Simulation summary

Calculations on the (041) surface of Sc2Pt5Al in Pbam with DFT-r2SCAN yield a work function φ of 4.52 eV. Calculations on Ga2CrTe3 in R3m with r²SCAN+D4 yield a bulk modulus B0 of 39 GPa. Calculations on AlSc₃O₆ in R3̄ with DFT-r2SCAN yield an enthalpy of formation of -3.72 eV atom⁻¹. With DFT-r2SCAN, we obtain for indium vanadate (InVO₄) in P1̄ (nonmagnetic calculation) a mean atomic volume of 11.2 Å³/atom. In the lab, InVO4 (Cmcm) shows a volume of 13.53 Å³/atom (diffraction). With DFT-r2SCAN, we obtain for Ir₆MnW in P6̄m2 a highest magnetic moment on any atom of 3.55 μ_B, a magnetization of 0.00 T, a magnitude of the spin polarization at the Fermi level of 0.00 % and an energy of the lowest non-ferromagnetic order relative to the ferromagnetic state of -118 meV per magnetic atom. With DFT-HSE06, we obtain for ordered PtSe₀.₅S₀.₅ in P4̄ a calculated Eg^dir of 1.27 eV, a calculated band gap including spin-orbit coupling of 1.11 eV, a density ρ of 11.34 g/cc and an energy above the lowest-energy combination of other phases of 53 meV atom⁻¹. With DFT-r2SCAN, we obtain for a neutral vacancy on the oxygen sublattice (VO) in Zr₃GeO₈ in I4̄2m a change in total cell magnetization due to one vacancy of 0.00 μ_B. Calculations on OsPrSi in P4/nmm with DFT-r2SCAN yield an enthalpy of formation of -0.67 eV atom⁻¹. With r²SCAN+U, we obtain for IrV3O9 in P63/mmc a calculated Eg^dir of 1.49 eV. With DFT-r2SCAN, we obtain for Re₃Ta₃Ti₂N₁₂ in P6̄2m (remark: the magnetic order is undecided) a highest magnetic moment on any atom of 0.10 μ_B, a magnetization of 0.06 T and a magnitude of the spin polarization at the Fermi level of 42 %. With r²SCAN+U, we obtain for Y2HgMn4Te4O24 in P1 (remark: the magnetic order is undecided) a magnetic moment of 0.00 Bohr magnetons per atom. Calculations on Al₂Ir₂Si in P3̄m1 with DFT-r2SCAN yield a bulk modulus B0 of 209 GPa.